First-principles data

Formula & Symmetry & Case & Functional & Atomic volume [A^3/atom] & measured \\
\hline
β-gallium nitride & - & ε_biax = +0.75% in the (001) plane & GFN1-xTB (tight binding) & 13.0 & unstrained GaN (P63mc): volume 11.52 Å³/atom (diffraction) \\
rhombohedral BiSbSeTe2 & R3m & - & PBE+D3(BJ) & 30.7 & - \\
MnZn4S5 & P3m1 & P3m1 order with 20% unlike pairs & PBE & 20.6 & - \\
trigonal PbSiP2 & P3m1 & - & PBE+D3(BJ) & 25.4 & - \\
cubic La2ScTiO6 & Fm-3m & - & MACE-MPA-0 (machine-learned potential) & 12.8 & - \\
cubic La2MnFeO6 & Fm-3m & - & PET-OMat-S (machine-learned potential) & 12.1 & - \\
Zr2WTiSi4 & Pm & - & LDA & 15.4 & - \\
trigonal VCr2Ta3C6 & P3 & - & PBE & 10.8 & - \\
orthorhombic Hf3ZrO8 & Amm2 & +1% uniaxial deformation along [001] & r²SCAN & 11.1 & - \\
Pt2Pd2GeSi & Cm & +2.4% uniaxial strain along [010] & r²SCAN & 16.0 & - \\
Sn5S4Se & Immm & -2% biaxial strain in the (001) plane & LDA & 23.0 & - \\
bilayer iridate Sr3Ir2O7 & Ccce & -1% uniaxial deformation along [100] & PBEsol & 13.0 & - \\
monoclinic AlB2N3 & C2/m & at 1.5 gigapascals & rev-vdW-DF2 & 10.0 & - \\
cubic lead titanate & - & - & LDA & 11.7 & PbTiO3 (P4mm): volume 12.66 Å³/atom (90 K, diffraction) \\
RuB4 & Pnnm & - & WC & 8.2 & - \\
Al2InGaO6 & R3 & - & PBE & 10.2 & - \\
HfZrO4 & Pc & - & PET-OMat-S (machine-learned potential) & 11.4 & - \\
rhombohedral GePbCSn & R3m & - & r²SCAN & 22.7 & - \\
ZrTi7N4 & Amm2 & - & GFN1-xTB (tight binding) & 12.4 & - \\
cubic Laves phase LaMg2 & - & - & PBEsol & 27.3 & volume 28.14 Å³/atom (diffraction) \\
tetragonal CdSnO2 & P4mm & - & r2SCAN+rVV10 & 16.6 & - \\
Sc4Se3Te3 & C2 & - & PET-OMAD-S (machine-learned potential) & 25.3 & - \\
TiNb5N6 & Cmmm & - & PET-OMAD-S (machine-learned potential) & 10.3 & - \\
tetragonal BaSe3 (barium triselenide) & P-421m & - & r²SCAN & 28.9 & volume 28.15 Å³/atom (diffraction) \\